Computed values

r2SCAN+D4 predicts that LiOH (space group Ama2, orthorhombic) has an average volume per atom of 7.6 Å³/atom. In experiments on LiOH (P4/nmm), the volume is 9.08 Å³/atom (diffraction).

r2SCAN0 predicts that the magnesium hafnium oxide MgHfO3 (space group R3c, rhombohedral) has a calculated minimum vertical gap between the valence and conduction bands of 8.19 eV, a crystal density of 7.44 g/cc and an energy above the lowest-energy combination of other phases of 38 meV per atom.

DFT-PBE predicts that CsRaBi (space group P4/nmm) has a magnetic moment per atom of 0.00 Bohr magnetons per atom.

DFT (r2SCAN) gives Ra2BaTeO6 (space group R-3, rhombohedral) a crystal density of 7.66 g/cc, an energy above the lowest-energy combination of other phases of -24 meV per atom and an E_coh of 4.86 eV/atom.

DFT-PBE predicts that NpAsTe (space group P4/nmm, tetragonal) has a magnetic moment per atom of 0.00 Bohr magnetons per atom.

DFT-PBE gives the cesium oxide Cs2O (space group P4/nmm, tetragonal) a calculated minimum vertical gap between the valence and conduction bands of 1.30 eV. Measurements on Cs2O (R-3m) find a smallest direct gap of 2.2 eV (powder, 4.2 K, optical absorption).

optB86b-vdW gives Li3InBr6 (space group C2/m) an average volume per atom of 25.1 Å³/atom.

r2SCAN+U predicts that the iron fluoride FeF4 (space group P2_12_12, orthorhombic) has a crystal density of 3.56 g/cc.

hybrid DFT (HSE06) gives β-NbON a magnetic moment per atom of 0.00 Bohr magnetons per atom.

DFT (r2SCAN) gives ReOsIr intermetallic (space group Pnma, orthorhombic) an average volume per atom of 14.2 Å³/atom.

DFT (r2SCAN) gives the potassium neptunium oxide K2NpO4 (space group I4/mmm, tetragonal) a crystal density of 5.17 g/cc, an energy above the lowest-energy combination of other phases of -76 meV per atom and an E_coh of 5.21 eV/atom.

r2SCAN+rVV10 gives MoOCl3 (space group P4_2/mnm, tetragonal) an average volume per atom of 21.5 Å³/atom.

r2SCAN+rVV10 gives Rb2AuBr (space group Fm-3m) an average volume per atom of 33.7 Å³/atom.

r2SCAN+U gives the iron fluoride Fe5F14 (space group C2, monoclinic) an average volume per atom of 14.5 Å³/atom.

hybrid DFT (HSE06) gives the lead gold oxide PbAuO2 (space group P-1, triclinic) a calculated bandgap energy of 1.28 eV.

PET-OMat gives Sc3Ti2Pt3 intermetallic (space group P6_3/mcm, hexagonal) (temperature: 1200) a mean α_L (300–1200 K) from uMLIP molecular dynamics of 13.5 ×10⁻⁶ K⁻¹ and a difference between the highest and lowest axial thermal expansion coefficients over 300–1200 K from molecular dynamics with a universal machine-learning potential of 15.8 ×10⁻⁶ K⁻¹.

r2SCAN+U gives the manganese chromium molybdenum oxide MnCrMoO6 (space group P4_2nm, tetragonal) a crystal density of 5.43 g/cc and an energy above the lowest-energy combination of other phases of 15 meV per atom.

DFT (r2SCAN) predicts that the hafnium tantalum vanadium carbide HfTa3VC5 (space group Cm, monoclinic) has a magnetic moment per atom of 0.00 Bohr magnetons per atom.

DFT (r2SCAN) predicts that Na2CuF4 (space group P21/c) has a calculated minimum vertical gap between the valence and conduction bands of 1.72 eV.

r2SCAN+U+rVV10 gives the vanadium bromide VBr2 (space group P-3m1, trigonal) an E_form of -1.21 eV/atom. In experiments on VBr2 (P-3m1), the formation enthalpy is -365.3 kJ/mol (298 K).

DFT (r2SCAN) predicts that LaMn2AcO6 (space group R32) has a crystal density of 7.75 g/cc, an energy above the lowest-energy combination of other phases of 7 meV per atom, an E_coh of 6.10 eV/atom and a N(E_F) of 0.10 per eV per atom.

hybrid DFT (HSE06) predicts that cubic CsPbBr3 has a calculated minimum vertical gap between the valence and conduction bands of 2.13 eV.

DFT (r2SCAN) gives VNiSn intermetallic (space group P6_3/mmc, hexagonal) a maximum local magnetic moment of 2.11 μ_B, a saturation magnetisation μ_0M_s of 0.00 T, a magnitude of the spin polarisation of the Fermi-level density of states of 0.0 % and a min(E_non-FM) − E_FM of -126 meV per magnetic atom.

r2SCAN+U predicts that the lithium nickel oxide LiNiO2 (space group C2, monoclinic) has a magnetic moment per atom of 0.00 Bohr magnetons per atom.